Cu2HgGeTe3S in Cm; r2SCAN+rVV10; volume: 25.9 A^3/atom
TaWB in Cmcm; r2SCAN; volume: 12.9 A^3/atom
InMo6Se4S4 in P1; r2SCAN; volume: 20.1 A^3/atom
Ta2BeSi in P21/m; r2SCAN; volume: 13.9 A^3/atom
ordered Mg0.5Zn0.5Ag in Fm-3m; r2SCAN; volume: 16.6 A^3/atom; vs experimental value: volume 16.78 Å³/atom (diffraction)
Na2BaGeO4 in P213; HSE06; volume: 16.1 A^3/atom
NaCu2NbS4 in Ama2; r2SCAN+rVV10; volume: 22.5 A^3/atom; vs experimental value: volume 23.76 Å³/atom (293 K, diffraction)
AlGeTe3 in R-3; r2SCAN+rVV10; volume: 29.5 A^3/atom
V2MoOs in Fm-3m; r2SCAN; volume: 13.8 A^3/atom
Sc6Te2Se in C2/m; r2SCAN+rVV10; volume: 22.5 A^3/atom
Ir3Ge in I4/mcm; r2SCAN; volume: 14.3 A^3/atom
HfCrB4 in Cmmm; r2SCAN; volume: 8.9 A^3/atom